monoclinic Sr6AsN [C2/m, monoclinic], uniaxial strain ε = -1% along [100] by r2SCAN+D3(BJ)-ATM -> cell volume per atom 39.2 Å³/atom
rhombohedral Mo2SSe2Te [R3m, rhombohedral] by rVV10 -> cell volume per atom 21.7 Å³/atom
Hg2Zn2Se3Te [P-4m2] by MS1 -> cell volume per atom 27.1 Å³/atom
orthorhombic Zr2Fe [Cmcm, orthorhombic] by DFT-r2SCAN (remark: doubtful) -> cell volume per atom 18.9 Å³/atom [measured: Zr2Fe (I4/mcm): volume 19.01 Å³/atom (diffraction)]
cubic Cs2KIrO6 [Fm-3m, cubic] by DFT-r2SCAN -> cell volume per atom 18.3 Å³/atom
RbCsMgBrCl3 [I4mm], +3% biaxial strain in the (001) plane by WC -> cell volume per atom 32.2 Å³/atom
tetragonal Cs2TeCl4I2 [I4/mmm, tetragonal] by DFT-PBEsol -> cell volume per atom 35.8 Å³/atom
tetragonal RhNiHg2 [P4/mmm, tetragonal] by DFT (LDA) -> cell volume per atom 15.4 Å³/atom